Calculated properties

## SnO (No. 31), (001) in-plane biaxial strain of +2%
rVV10 results
theoretical E_gap: 1.49 eV
measured: unstrained SnO (P4/nmm): band gap 0.7 eV

## Y4ZnAl (No. 123)
SCAN results
theoretical E_gap: 0.00 eV

## CaLaNi2Si4 (Amm2), +2% biaxial strain in the (100) plane
DFT-LDA results
theoretical E_gap: 0.00 eV

## La6InAgZn4 (No. 139), [001] axis strained uniaxially by +1.2%
HSE06 hybrid DFT results
theoretical E_gap: 0.00 eV

## Ca4Co4BCSi2 (No. 12)
HSE06 hybrid DFT results
theoretical E_gap: 0.00 eV

## Y2In (No. 194), [1-100] axis strained uniaxially by +1.2%
DFT (PBEsol) results
theoretical E_gap: 0.00 eV

## Rb4Sr4AsPBi2 (No. 107)
GW (G0W0 from HSE06) results
theoretical E_gap: 1.40 eV

## Li2Tl2SSe3 (No. 5)
HSE06 hybrid DFT results
theoretical E_gap: 1.73 eV

## ZrSc3In2Al2 (No. 107)
WC results
theoretical E_gap: 0.00 eV

## HfSnSe2Te2 (No. 164), [0001] axis strained uniaxially by -2.4%
HSE12s results
theoretical E_gap: 0.00 eV

## Y2TiNbGe2 (No. 115)
HSE06 hybrid DFT results
theoretical E_gap: 0.00 eV

## cubic BaZrO3 (Pm-3m), +4.5% shear strain between [110] and [001]
HISS+SOC results
theoretical E_gap: 5.24 eV
measured: unstrained BaZrO3 (cubic perovskite, Pm-3m): band gap 5.3 eV

## Rb3Al2GaBi3H3 (No. 146), [1-100] axis strained uniaxially by +1%
HSE06 hybrid DFT results
theoretical E_gap: 0.80 eV

## wolframite-type ScTaO4
evGW@r²SCAN results
theoretical E_gap: 6.85 eV

## Lu3Bi2SbO6 (C2/m)
DFT (PBEsol) results
theoretical E_gap: 0.00 eV

## Sn4Te4SSe3 (Cm)
HSE06+D3(BJ) results
theoretical E_gap: 0.00 eV

## CsKSn2O3 (No. 5)
r²SCANh results
theoretical E_gap: 2.23 eV

## In2Ga2AsP2Sb (No. 3), +2% (100) biaxial strain, out-of-plane dimension fixed
HISS results
theoretical E_gap: 0.76 eV

## Rb2AuBi (No. 63)
HSE06 hybrid DFT results
theoretical E_gap: 1.28 eV

## Ag2Ni3Zn (No. 123)
HISS+SOC results
remark: doubtful: it relaxed to a cell whose proportions differ from the given one's by over 8%
theoretical E_gap: 0.00 eV

## RhNi (No. 123)
HSE03 results
theoretical E_gap: 0.00 eV

## K2ThCu2S4 (No. 12), at 3 gigapascals
DFT (PBEsol) results
theoretical E_gap: 0.83 eV
measured: K2ThCu2S4 (C2/m) at ambient pressure: band gap 2.17 eV (optical measurement)

## ZnHgS2 (No. 31), +1.5% (001) biaxial strain, out-of-plane dimension fixed
HSE06 hybrid DFT results
theoretical E_gap: 1.45 eV

## La2Ni8SiGe (No. 71)
HISS results
theoretical E_gap: 0.00 eV

## BeZn3Te4 (No. 215), +1.5% (111) biaxial strain, out-of-plane dimension fixed
DFT (PBEsol) results
theoretical E_gap: 1.55 eV

## Bi4SSeTe4 (No. 8)
M06-2X results
theoretical E_gap: 3.47 eV

## HgZn2S2Se (No. 44)
DSH results
theoretical E_gap: 1.91 eV

## Hf3TiPd2 (No. 99), -2.4% (001) biaxial strain, out-of-plane dimension fixed
HSE06 hybrid DFT results
theoretical E_gap: 0.00 eV

## CaY2Au3 (No. 123)
DFT-LDA results
theoretical E_gap: 0.00 eV

## V2TiSiC4 (P3m1), on the lattice of Ta2TiSiC4
HSE06 hybrid DFT results
theoretical E_gap: 0.00 eV

## Ni4ZnAs3 (P-6m2)
HSE12s+SOC results
theoretical E_gap: 0.00 eV

## ZnY2GeO6 (No. 148)
GW (G0W0 from r²SCAN) results
theoretical E_gap: 6.06 eV